Computed values

HfVO4 (Cmmm, No. 65), ε_[100] = -0.8%, uniaxial; PBEsol; length of lattice vector a 6.476 Å; length of lattice vector b 6.585 Å; c-axis length 3.093 Å; volumetric mass density 7.388 g/cm3; mean nearest-neighbour distance 1.945 Å; shortest O–neighbor distance in the first coordination shell 1.897 Å
ZrSi2N4 (R3m, No. 160); PBEsol; volume 10.4 A^3/atom
TaWN2 (P3m1, No. 156), (0001) in-plane biaxial strain of +1.6%; LDA (VWN); DOS within ~0.2 eV of EF 0.631 states/eV per atom
Ni2FeCo (Pmm2, No. 25); PBE; DOS within ~0.2 eV of EF 0.933 states/eV per atom; mean carrier speed at the Fermi energy 2.760 10⁵ m/s; spin polarization ratio near the Fermi energy -65.47 %; highest spin moment of any atom 2.602 μB; free-carrier plasma energy averaged over all directions 5.613 eV; ρ0λ averaged over transport directions 7.571 10⁻¹⁶ Ω m²
MoCoSi (F-43m), -3% biaxial strain in the (001) plane, other dimensions held; PBEsol; magnetic moment per atom 0.09 μB per atom
Hf2Zr2C3N (R-3m, No. 166); PBEsol; formation energy -1.27 eV atom⁻¹
InMnO3 (P6_3/mmc, No. 194); PBEsol; magnetic moment per atom 0.78 μB per atom
periclase (MgO), under 6 GPa pressure; r2SCAN; volume 8.9 A^3/atom [experiment: MgO (Fm-3m) at ambient pressure: volume = 9.34 Å³/atom (diffraction)]